{"formula": "tetragonal NbS (niobium monosulfide)", "sg": "P4/nmm", "xc": "r2SCAN+rVV10", "formation enthalpy [eV/atom]": -0.95}
{"formula": "tetragonal Re5Al8", "sg": "I4/m", "xc": "r2SCAN", "formation enthalpy [eV/atom]": -0.20}
{"formula": "orthorhombic CoGa3Si2O10", "sg": "P21212", "xc": "r2SCAN", "formation enthalpy [eV/atom]": -2.27}
{"formula": "CdGe5Te6", "sg": "P3m1", "xc": "r2SCAN+D4", "formation enthalpy [eV/atom]": -0.08}
{"formula": "wurtsalt ZnZrN2", "xc": "r2SCAN", "formation enthalpy [eV/atom]": -1.12}
{"formula": "monoclinic PdH2S4", "sg": "C2/m", "xc": "r2SCAN+rVV10", "formation enthalpy [eV/atom]": -0.12}
{"formula": "tetragonal CoGa3", "sg": "P42/mnm", "xc": "r2SCAN+rVV10", "formation enthalpy [eV/atom]": -0.20, "experiment": "formation enthalpy = -117.6 kJ/mol (powder, 298 K, direct synthesis calorimetry)"}
{"formula": "Ga3Al5Ge6SiAs9", "sg": "Cm", "xc": "r2SCAN", "formation enthalpy [eV/atom]": -0.31}
{"formula": "tetragonal Co2GaBi", "sg": "P4/nmm", "case": "nonmagnetic calculation", "xc": "r2SCAN", "formation enthalpy [eV/atom]": 0.20}
{"formula": "CsScGaThTe2", "sg": "P3m1", "xc": "r2SCAN", "formation enthalpy [eV/atom]": -1.03}
{"formula": "HgIn2S4", "sg": "R3m", "xc": "r2SCAN+rVV10", "formation enthalpy [eV/atom]": -0.59}
{"formula": "Mg2Be6Te3Se5", "sg": "P1", "xc": "r2SCAN+rVV10", "formation enthalpy [eV/atom]": -0.82}
{"formula": "tetragonal CsBaBiTeO6", "sg": "P4/nmm", "xc": "r2SCAN", "formation enthalpy [eV/atom]": -1.80}
{"formula": "trigonal PrCuGeH", "sg": "P-3m1", "xc": "r2SCAN", "formation enthalpy [eV/atom]": -0.63}
{"formula": "orthorhombic ScIr3Ga2", "sg": "Cmmm", "xc": "r2SCAN", "formation enthalpy [eV/atom]": -0.72}
{"formula": "monoclinic FeSiB", "sg": "C2/m", "xc": "r2SCAN", "formation enthalpy [eV/atom]": -0.17}
{"formula": "cubic Ca2Pt", "sg": "Fd-3m", "xc": "r2SCAN+rVV10", "formation enthalpy [eV/atom]": -0.62}
{"formula": "monoclinic LuFe2O5", "sg": "P21/c", "xc": "r2SCAN+U", "formation enthalpy [eV/atom]": -2.27}
{"formula": "rhombohedral LiYO2", "sg": "R-3m", "xc": "r2SCAN", "formation enthalpy [eV/atom]": -3.06}
{"formula": "orthorhombic AgCO3", "sg": "Cmcm", "xc": "r2SCAN", "formation enthalpy [eV/atom]": -0.89}
{"formula": "MgGaS2Cl", "sg": "P321", "xc": "r2SCAN+rVV10", "formation enthalpy [eV/atom]": -1.41}
{"formula": "CsRbSi2", "sg": "C2/c", "xc": "r2SCAN+rVV10", "formation enthalpy [eV/atom]": -0.15}
{"formula": "tetragonal BaTaN2", "sg": "P4/nmm", "xc": "r2SCAN+rVV10", "formation enthalpy [eV/atom]": -1.24}
{"formula": "tetragonal ZrAg2Al5", "sg": "P4mm", "xc": "r2SCAN", "formation enthalpy [eV/atom]": -0.25}